Simulation summary

* FePt3O8 in No. 186: HSE06 computed least direct gap 0.31 eV
* LaPoF in No. 194: HSE06 computed least direct gap 1.29 eV, computed band gap with spin-orbit coupling 0.52 eV, computed least direct gap with spin-orbit coupling 0.52 eV
* KCeCdBr6 in No. 163: r2SCAN+U computed least direct gap 2.13 eV
* CaPdCl6 in P-31c: HSE06 computed least direct gap 2.88 eV, computed band gap with spin-orbit coupling 2.77 eV
* spinel Li2MgMn3O8: HSE06 computed least direct gap 3.95 eV
* TlAgRhF6 in No. 149: HSE06 computed least direct gap 1.26 eV
* ruthenium tetroxide in No. 218: r2SCAN+rVV10 computed least direct gap 2.63 eV
* thallium(I) arsenate in No. 173: HSE06 computed least direct gap 3.58 eV, computed band gap with spin-orbit coupling 3.30 eV, computed least direct gap with spin-orbit coupling 3.50 eV
* Na4InSbO6 in No. 5: HSE06 computed least direct gap 4.19 eV, computed band gap with spin-orbit coupling 4.10 eV, computed least direct gap with spin-orbit coupling 4.19 eV
* Li4Sr3Ge2N6 in No. 12: GW (G₀W₀@r2SCAN) computed least direct gap 4.02 eV, quasiparticle weight at valence top 0.76, quasiparticle weight at conduction bottom 0.81, computed band gap with spin-orbit coupling 3.77 eV, computed least direct gap with spin-orbit coupling 4.02 eV
* C18H14N8 in No. 2: HSE06 computed least direct gap 4.11 eV, computed band gap with spin-orbit coupling 4.11 eV
* Ac6ZnSi2S14 in No. 143: r2SCAN+rVV10 computed least direct gap 2.53 eV, computed band gap with spin-orbit coupling 2.47 eV
* Ba2LaBiO6 in No. 12: HSE06 computed least direct gap 3.72 eV, computed band gap with spin-orbit coupling 3.46 eV, computed least direct gap with spin-orbit coupling 3.76 eV [measured: band gap = 1.6 eV (optical absorption), optical gap = 1.77 eV (monoclinic double perovskite, powder, diffuse reflectance)]
* RbSnS3 in P-1: HSE06 computed least direct gap 2.76 eV, computed band gap with spin-orbit coupling 2.51 eV, computed least direct gap with spin-orbit coupling 2.76 eV
* barium molybdate in No. 141: HSE06 computed least direct gap 5.46 eV, computed band gap with spin-orbit coupling 5.42 eV [measured: BaMoO4 (I41/a): optical gap = 4.43 eV (at an unstated temperature, by optical absorption, on a single crystal); BaMoO4 (scheelite, I41/a): optical gap = 4.47 eV (powder, ball-milled 30 min at 850 rpm, crystallite size 27 nm, UV-Vis absorption)]
* RuOsSb4 in No. 10: HSE06 computed least direct gap 1.17 eV, computed band gap with spin-orbit coupling 0.63 eV, computed least direct gap with spin-orbit coupling 1.19 eV
* Cs2VI2Br4 in No. 139: HSE06 computed least direct gap 1.24 eV
* LaCu2O4 in No. 88: HSE06 computed least direct gap 1.77 eV
* CsK2CdI5 in I4/mcm: HSE06 computed least direct gap 3.68 eV, computed band gap with spin-orbit coupling 3.36 eV, computed least direct gap with spin-orbit coupling 3.44 eV
* Ag3Bi3NpS8 in No. 166: HSE06 computed least direct gap 1.68 eV
* hafnium tetrafluoride in No. 15: HSE06 computed least direct gap 7.90 eV, computed band gap with spin-orbit coupling 7.78 eV, computed least direct gap with spin-orbit coupling 7.88 eV
* LiNbCoGa in No. 216: HSE06 computed least direct gap 1.69 eV, computed band gap with spin-orbit coupling 1.30 eV
* RaSn2O2(OH)2 in No. 11: HSE06 computed least direct gap 3.00 eV, computed band gap with spin-orbit coupling 2.74 eV, computed least direct gap with spin-orbit coupling 2.99 eV
* carbon dioxide in No. 136: HSE06 computed least direct gap 8.95 eV, computed band gap with spin-orbit coupling 8.43 eV
* sodium germanide in No. 15: HSE06 computed least direct gap 1.26 eV, computed band gap with spin-orbit coupling 1.14 eV
* Cs2LaUS4 in No. 10: HSE06 computed least direct gap 0.70 eV
* Sr3Al2P4 in No. 15: HSE06 computed least direct gap 1.97 eV, computed band gap with spin-orbit coupling 1.97 eV
* InAlF4 in No. 123: r2SCAN computed least direct gap 3.54 eV
* C10H8N2O2 in Pc: HSE06 computed least direct gap 4.07 eV, computed band gap with spin-orbit coupling 4.07 eV
* Ca2GdSbO6 in Pc: HSE06 computed least direct gap 5.93 eV, computed band gap with spin-orbit coupling 5.71 eV [measured: Ca2GdSbO6 (monoclinic double perovskite, P21/c): optical gap = 4.7 eV (powder, diffuse reflectance)]
* rutile SnO2 in P42/mnm: GW (G₀W₀@r2SCAN) computed least direct gap 3.31 eV, quasiparticle weight at valence top 0.77, quasiparticle weight at conduction bottom 0.84, computed band gap with spin-orbit coupling 3.32 eV, computed least direct gap with spin-orbit coupling 3.32 eV [measured: band gap = 3.5 eV (n-type electrode), band gap = 3.6 eV (n-type)]
* NbFeRuAl in No. 216: HSE06 computed least direct gap 0.77 eV, computed band gap with spin-orbit coupling 0.76 eV, computed least direct gap with spin-orbit coupling 0.76 eV